CMo5N7Ti3 [No. 8], (010)-plane biaxial strain: +2.4% by DFT (PBE) -> calculated bandgap energy 0.00 eV
Li2SbNbO6 [R-3], -1% uniaxial strain along [11-20] by DFT (r2SCAN) (remark: doubtful) -> directionally averaged hole effective mass (harmonic mean) 2.048 m_e
Co9S8 [Fm-3m], -2% uniaxial strain along [001] by DFT (PBEsol) -> density of states within about 0.4 eV of the Fermi energy 0.394 states/eV per atom, E(ε) − E(0) 3.883 meV per atom, σ (uniaxial, tension positive) -4.698 GPa
C40 CrSi2 by PET-OMAD-S (machine-learned potential) (remark: without LO-TO splitting) -> highest-frequency Γ mode without LO–TO splitting 467 cm⁻¹; vs experiment: highest zone-centre phonon 456 cm⁻¹ (the highest Raman-active mode, at 295 K, by Raman spectroscopy, on a single crystal)
MnP-type PdSi [Pnma] by revPBE -> density of states within about 0.2 eV of the Fermi energy 0.240 states/eV per atom
AsBiSe2Te, 2D sheet, in-plane strain: +2%, biaxial by PW91 -> electron effective mass m* 0.09 m_e
As2In7P5 [No. 160] by PBE+D3(BJ) (remark: doubtful: so small a gap may close between the k-points) -> calculated bandgap energy 0.03 eV
MoReS3Se [No. 25], -0.8% strain applied along the [010] axis by rev-vdW-DF2 -> distance from Mo to its farthest first-shell neighbor 2.543 Å, mean strain normal to the load axis 0.090 %
Mg3Zn2O5 [R-3m] by SevenNet-l3i5+D3(BJ) (machine-learned potential) -> E_f -2.25 eV/atom
Br4FeRb [No. 123] by DFT (r2SCAN) -> maximum spin magnetic moment on a single atom 3.785 μ_B
AgSe3 [No. 229] by PET-OMat-S (machine-learned potential) -> E_f 0.05 eV/atom
Cl2O2TiZn [No. 25], in the CdTiO2Cl2 lattice by GW (G0W0@PBE) -> calculated bandgap energy 4.36 eV
IrMo [No. 187] by DFT-LDA -> V/N 14.4 Å^3/atom; vs experiment: IrMo (Pmma): volume 14.64 Å³/atom (diffraction)
GaIn2PSb2 [No. 119] by DFT (PBEsol) -> calculated bandgap energy 0.00 eV
Cu2TiZr [No. 99], (001)-plane biaxial strain: +1% by DFT (PBEsol) -> V/N 15.5 Å^3/atom
AlGaInN3 [No. 9], (100)-plane biaxial strain: +2.4% by DFT (PBEsol) -> E(ε) − E(0) 13.68 meV per atom, direction-averaged in-plane stress σip (positive for tension) 7.737 GPa
Mg6S4SeTe [No. 143], (0001)-plane biaxial strain: -2.4% by mBJ -> calculated direct band gap 3.983 eV
rock salt OV [No. 225], in the VN lattice by LAK -> magnetic moment per atom 1.36 μB/atom
Co3Fe5 [No. 229], (111) in-plane biaxial strain of +3%, no out-of-plane cell relaxation by DFT (PBEsol) -> density of states within about 0.2 eV of the Fermi energy 0.441 states/eV per atom, electron spin polarization in an energy window around EF -26.95 %, maximum spin magnetic moment on a single atom 2.709 μ_B, E(ε) − E(0) 30.00 meV per atom, direction-averaged in-plane stress σip (positive for tension) 13.93 GPa
Fe8Co5Ni3 [P2/m] by DFT (PBEsol) (remark: doubtful: it includes the strain energy of another functional's geometry) -> E_f 0.02 eV/atom
CdMnTe2 [Pmmm] by PET-OMat-S (machine-learned potential) -> E_f -0.15 eV/atom
GePb7C7Sn [P3m1] by DFT (r2SCAN) (remark: doubtful: it includes the strain energy of another functional's geometry) -> E_f 1.24 eV/atom
HfO8Ti3 [No. 44] by PBE0 -> calculated bandgap energy 4.21 eV
CrSiTe3, 2D sheet by HSE03 -> electron affinity 4.17 eV